Task: estimate the optB88-vdW result for the (100) surface plane of Au₂ZnAl₂ intermetallic (Pmmn) (film thickness 10.7 Å).
Answer: electronic DOS in a window of about ±0.2 eV centered on the Fermi energy 0.300 states/eV per atom

Q: What does DFT-r2SCAN give for substitutional Sb on the Ge site in Zr₄RhGe (zirconium rhodium germanide) (I422) (site fraction 1/4)?
A: The lattice constant a is 6.642 angstrom, the unit-cell parameter c is 5.489 angstrom, the mean distance between the dopant and its 10 nearest neighbours is 2.899 angstrom and the volume change per atom is 1.831 %.

Q: What does DFT-PBEsol give for Mg₈SiSn₃ (Pm3̄m)?
A: The isotropic shear modulus μ (Hill approximation) is 29.10 GPa, the E_VRH is 72.10 GPa, the second-order elastic constant C11 is 80.57 GPa, the second-order elastic constant C12 is 28.75 GPa, the second-order elastic constant C44 is 31.45 GPa and the Poisson's ratio (Voigt–Reuss–Hill average) is 0.239.

Q: What does GW (G0W0 from HSE06) give for Sr₂MgP₂ (strontium magnesium phosphide) (Cmc2₁)?
A: The theoretical energy band gap is 2.34 eV.

Task: estimate the DFT-PBEsol result for the (001) surface of CsAgCl2 (Cmcm) (5.5 Å film).
Answer: E_surf 0.14 J/m²

Q: What does r²SCAN+D3(BJ) give for a neutral Zn-on-Mg antisite (site 2 of 2) in Mg2Zn4S5Se (Cm) (36-atom cell)?
A: The theoretical width of the largest electronic gap close to EF is 2.727 eV and the theoretical energy separation between the highest filled and lowest empty states is 2.727 eV.

Measurements on ScN (Fm-3m) find a bulk modulus of 221 GPa (powder, synchrotron XRD in a diamond anvil cell to 53.9 GPa).
Task: estimate the DFT-r2SCAN result for cubic ScN.
Answer: bulk modulus B0 213 GPa

Q: What does DFT-r2SCAN give for a neutral O interstitial in Sn2GeSiO8 (Imm2) (36-atom cell, from the pure elements)?
A: The defect formation energy is 2.29 eV.

Task: estimate the DFT (LDA) result for substitutional Ga on the Al site (4-fold site) in PdAl₄Si (palladium aluminum silicide) (R3̄m) (site fraction 1/16) (remark: doubtful).
Answer: electronic DOS in a window of about ±0.4 eV centered on the Fermi energy 0.340 states/eV per atom

Q: What does DFT-r2SCAN give for substitutional Pt on the Rh site (next to 8 Al and 6 Ni) in RhNiAl₂ intermetallic (P4/mmm) (16.7% Pt-doped) (remark: doubtful)?
A: The lattice constant a is 4.179 angstrom and the unit-cell parameter c is 8.730 angstrom.

In the lab, Fe3Al2Si3 (P-1) shows a band gap of 0.18 eV (polycrystal, Arrhenius plot of resistivity).
Q: What does DFT-HSE06 give for Fe₃Al₂Si₃ (iron aluminum silicide) (P1̄)?
A: The theoretical energy band gap is 1.07 eV.

Task: estimate the MGGAC result for a neutral missing Al atom (4-fold site) in SrAl₃Si (strontium aluminum silicide) (I4mm) (45-atom supercell).
Answer: electronic DOS in a window of about ±0.4 eV centered on the Fermi energy 0.285 states/eV per atom